DFT results

| compound | space group | case | lab value | method | remark | result |
|---|---|---|---|---|---|---|
| Zr2CoPtCu2Al2 | #115 | - | - | PBEsol+SOC | - | density of states within about 0.2 eV of the Fermi energy 0.666 states/eV per atom |
| TiN (titanium nitride) | #194 | at a pressure of 1.5 GPa | - | MS0 | - | density of states within about 0.2 eV of the Fermi energy 0.348 states/eV per atom |
| VNi5 | #65 | [001] axis strained uniaxially by -1.5% | - | PBEsol | - | density of states within about 0.2 eV of the Fermi energy 1.085 states/eV per atom; energy relative to the unstrained structure 1.386 meV per atom; tension-positive uniaxial stress -2.749 GPa |
| Co2PtAl4 | R-3m | - | - | r²SCAN | - | density of states within about 0.2 eV of the Fermi energy 0.372 states/eV per atom; G_VRH 101.5 GPa; modulus of elasticity (Hill average) 252.9 GPa; elastic stiffness constant C11 316.6 GPa; elastic stiffness constant C12 101.0 GPa; elastic stiffness constant C13 93.29 GPa |
| MoFe2Pt3 | #123 | - | - | PBEsol+SOC | - | density of states within about 0.2 eV of the Fermi energy 0.715 states/eV per atom; largest on-site spin moment 2.858 μB; magnitude of the largest atomic orbital magnetic moment 0.071 μB |
| Ti2Ir2Co2ZnAl | #115 | - | - | WC | - | density of states within about 0.2 eV of the Fermi energy 0.396 states/eV per atom; spin polarization near the Fermi level 79.73 %; largest on-site spin moment 0.595 μB |
| Y4Zn3Ga | R-3m | - | - | LDA | - | density of states within about 0.2 eV of the Fermi energy 0.965 states/eV per atom |
| NiAgGa4 | P4/mmm | -3% uniaxial strain along [001] | - | BEEF-vdW | - | density of states within about 0.2 eV of the Fermi energy 0.396 states/eV per atom; tension-positive uniaxial stress -1.294 GPa |
| Sc3CuO | #127 | - | - | r2SCAN+D3(BJ) | - | density of states within about 0.2 eV of the Fermi energy 0.640 states/eV per atom |
| Ge3C2 | I-4m2 | at 6 GPa | - | vdW-DF-C09 | - | density of states within about 0.2 eV of the Fermi energy 0.311 states/eV per atom |
| K2RuF6 | #164 | - | - | GAM | - | density of states within about 0.2 eV of the Fermi energy 0.651 states/eV per atom; spin polarization near the Fermi level -100 %; largest on-site spin moment 1.602 μB |
| TiPdAu | I4mm | -3% uniaxial strain along [110] | - | r²SCAN | - | density of states within about 0.2 eV of the Fermi energy 0.448 states/eV per atom; Fermi velocity averaged over the Fermi surface 4.207 10⁵ m/s; energy relative to the unstrained structure 11.62 meV per atom; tension-positive uniaxial stress -7.634 GPa |
| FePb | #191 | magnetic ordering: UUD | - | r²SCAN | - | density of states within about 0.2 eV of the Fermi energy 0.624 states/eV per atom; spin polarization near the Fermi level 8.19 %; largest on-site spin moment 2.857 μB |
| Ta2RuGe2 | #127 | constrained to the Hf2RuGe2 lattice | - | HSE12 | - | density of states within about 0.2 eV of the Fermi energy 0.195 states/eV per atom |
| La2Pd2Au3 | #12 | - | - | rMS-RPBEl | - | density of states within about 0.2 eV of the Fermi energy 0.430 states/eV per atom |
| Pd3S | Cmcm | +1% biaxial strain in the (010) plane | - | HSE06 | - | density of states within about 0.2 eV of the Fermi energy 0.202 states/eV per atom |
| Cu2MnGeS4 | #121 | -1% isotropic strain within the (001) plane | unstrained Cu2MnGeS4 (Pmn21): ordered moment = 4.3 μB (for Mn, neutron diffraction) | rVV10 | - | density of states within about 0.2 eV of the Fermi energy 0.135 states/eV per atom; spin polarization near the Fermi level 23.02 %; largest on-site spin moment 4.073 μB; energy relative to the unstrained structure 1.072 meV per atom; average in-plane normal stress (+ tensile, − compressive) -0.850 GPa |
| LaFeCuAl5 | #44 | - | - | PBEsol | - | density of states within about 0.2 eV of the Fermi energy 0.502 states/eV per atom |
| MnCo3Pt2Ni2 | P-4m2 | at 4 GPa | - | HISS | - | density of states within about 0.2 eV of the Fermi energy 0.337 states/eV per atom; spin polarization near the Fermi level -38.16 %; largest on-site spin moment 4.064 μB |
| V5Se4 | #87 | constrained to the Ta5Se4 lattice | - | GAM | doubtful: this method may have relaxed the cell to another structure than the given one | density of states within about 0.2 eV of the Fermi energy 0.994 states/eV per atom |
| Pd6S | #166 | - | - | rev-vdW-DF2 | - | density of states within about 0.2 eV of the Fermi energy 0.864 states/eV per atom |
| Hg2ZnTe3 | P-3m1 | - | - | rSCAN | doubtful | density of states within about 0.2 eV of the Fermi energy 0.481 states/eV per atom |
| Zr2Ti2BiSb | #107 | - | - | r2SCAN-L | - | density of states within about 0.2 eV of the Fermi energy 0.683 states/eV per atom |
| Sc5Co4Ga | #123 | [100] axis strained uniaxially by +1.6% | - | PBEsol | - | density of states within about 0.2 eV of the Fermi energy 0.520 states/eV per atom; spin polarization near the Fermi level 11.76 %; largest on-site spin moment 0.378 μB; energy relative to the unstrained structure 1.438 meV per atom; tension-positive uniaxial stress 2.056 GPa |
| HfCu4Zn | #216 | ε = -1.5% along [110], all other strain components zero | - | PBEsol | - | density of states within about 0.2 eV of the Fermi energy 0.193 states/eV per atom; energy relative to the unstrained structure 2.652 meV per atom; tension-positive uniaxial stress -4.165 GPa |
| LiPd2In | Fm-3m | - | - | PBEsol | - | density of states within about 0.2 eV of the Fermi energy 0.423 states/eV per atom; Fermi velocity averaged over the Fermi surface 7.318 10⁵ m/s; elastic stiffness constant C11 111.6 GPa; elastic stiffness constant C12 122.6 GPa; elastic stiffness constant C44 57.45 GPa |
| MgRuCuZn | #47 | biaxially strained by +3.6% in the (001) plane, cell otherwise fixed | - | r²SCAN | - | density of states within about 0.2 eV of the Fermi energy 0.447 states/eV per atom; Fermi velocity averaged over the Fermi surface 4.241 10⁵ m/s; energy relative to the unstrained structure 32.89 meV per atom; average in-plane normal stress (+ tensile, − compressive) 9.769 GPa |
| SnSe (tin monoselenide) | #187 | - | SnSe (α, Pnma): shear modulus = 16 GPa, Young's modulus = 39 GPa | LDA | - | density of states within about 0.2 eV of the Fermi energy 0.325 states/eV per atom; Fermi velocity averaged over the Fermi surface 7.086 10⁵ m/s; G_VRH 15.50 GPa; modulus of elasticity (Hill average) 42.30 GPa; elastic stiffness constant C11 52.69 GPa; elastic stiffness constant C12 38.40 GPa |
| HfFeNiSi2 | #66 | - | - | r²SCAN | - | density of states within about 0.2 eV of the Fermi energy 0.467 states/eV per atom |
| CaLaPd2As2 | P-3m1 | -0.75% biaxial strain in the (0001) plane | - | PBEsol | - | density of states within about 0.2 eV of the Fermi energy 0.277 states/eV per atom; energy relative to the unstrained structure 1.882 meV per atom; average in-plane normal stress (+ tensile, − compressive) -1.928 GPa |
| BaIrPtS6 | #149 | - | - | r²SCAN | - | density of states within about 0.2 eV of the Fermi energy 0.900 states/eV per atom |
| Ti4Mn3Pd | P4/mmm | +1.6% uniaxial strain along [110], other dimensions held | - | PBEsol | - | density of states within about 0.2 eV of the Fermi energy 0.673 states/eV per atom; spin polarization near the Fermi level -28.56 %; largest on-site spin moment 0.375 μB; energy relative to the unstrained structure 2.831 meV per atom; tension-positive uniaxial stress 5.123 GPa |